AlAs₃In₂ (P3m1), substitutional silicon impurity at the arsenic site (site 5 of 6), 1/24 substitution by r2SCAN+rVV10 (remark: doubtful: the moment doesn't fit the electron count, so bands are partly filled on this k-mesh) -> net μ_spin per cell 0.556 μB, largest on-site spin moment 0.082 μB
BiLi₅ (R32) by PBE -> minimum optical phonon frequency ω_min at the Γ point (imaginary modes negative) 101.2 cm-1
HfS₁₆Sn₄Zr₃ (P2/m) by PW91 (remark: doubtful: it includes the strain energy of another functional's geometry) -> ZrSnS₄–HfSnS₄ mixing energy (Imma endmembers as reference) -0.016 meV atom⁻¹
Ba₂CaO₁₂SrTi₄ (I4/mmm) by LDA+U -> average electron effective mass 0.59 m0
GeS₄Se₄Sn₃ (P3m1), sheet, 2-layer stack by LDA -> average electron effective mass 0.34 m0
Hf3ZrSeS7, sheet by PBEsol -> m_h* (harmonic average over directions) 0.233 m0
BrPTi₂ (11-20) (P-6m2), slab thickness = 5.1 Å by vdW-DF2 (remark: doubtful: it includes the strain energy of another functional's geometry) -> surface energy γ 0.49 J/m²
Al₂ScV (Pmmm) by MACE-MPA-0 (machine-learned potential) -> minimum optical phonon frequency ω_min at the Γ point (imaginary modes negative) 114.1 cm-1
ilmenite CdO₃Sn by BLYP -> calculated energy gap 0.58 eV; vs experiment: band gap 3.07 eV (ilmenite)
CuS₂Zn (P-4m2), substitutional indium impurity at the zinc site, 12.5% In substitution by PBE -> density of states N(E) averaged over approximately E_F ± 0.4 eV 0.574 states/eV per atom
Hg₂K (Imma) by LDA (remark: doubtful: it includes the strain energy of another functional's geometry) -> enthalpy of formation -0.28 eV atom⁻¹; vs experiment: formation enthalpy -20 kcal/mol (298 K)
TiNbCo4 (F-43m), neutral Co-on-Ti antisite, 24-atom cell by LDA -> average nearest-neighbor outward relaxation at the defect site -0.043 Å, displacement d_max of the most displaced host atom 0.171 Å
O₄RuW (Cmmm) by PBEsol (remark: without LO-TO splitting) -> ω_max(Γ) 775 cm-1
InLiO₂ (I4₁/amd) by rVV10 -> calculated energy gap 1.90 eV; vs experiment: band gap 4.0 eV (tetragonal, powder, UV-vis diffuse reflectance)
O₇PSc₃ (R3m), substitutional fluorine impurity at the oxygen site (4-fold site), 7.14% F substitution by PBEsol -> net μ_spin per cell 1 μB, largest on-site spin moment 0.127 μB
Sn3N2P2 (P21/m), C substituting for P (5-fold site), 1 in 8 by r2SCAN (remark: doubtful) -> density of states N(E) averaged over approximately E_F ± 0.4 eV 0.114 states/eV per atom
ScSbSe2Te (R3m), sheet, 1 layer by r2SCAN (remark: doubtful) -> ionisation energy 5.91 eV
tetragonal LaO₄V (I4₁/amd) by PBE -> average volume per atom 15.5 Å³/atom; vs experiment: LaO4V (P21/c): volume 13.90 Å³/atom (293 K, diffraction)
CrMo₂N₄V (P-3m1) by SevenNet-0 (machine-learned potential) -> enthalpy of formation -0.67 eV atom⁻¹
ordered In₀.₇₅Ga₀.₂₅Te (Pm), sheet, 3-layer stack by LDA -> m_h* (harmonic average over directions) 1.170 m0
PbSn4SeTe4 (I4/mmm) by PET-OMat-S (machine-learned potential) -> enthalpy of formation -0.34 eV atom⁻¹
beta-cristobalite O₂Si (1 1 0) (I-42d), slab thickness = 8.9 Å by PBE0@PBE -> CBM depth below vacuum 3.70 eV; vs experiment: O2Si (phase not stated): electron affinity 0.9 eV
α-N₄Si₃ (P31c) by r2SCAN (remark: doubtful: it includes the strain energy of another functional's geometry) -> enthalpy of formation -1.28 eV atom⁻¹; vs experiment: formation enthalpy -828.7 kJ/mol (powder, 298.15 K, fluorine combustion calorimetry)
LaNbO₈Si₂ (I-4m2) by MACE-MPA-0 (machine-learned potential) -> Hill-averaged shear modulus G_H 54.73 GPa, E_Hill 147.6 GPa, c11 268.5 GPa, c12 46.77 GPa, c13 123.0 GPa, c33 417.0 GPa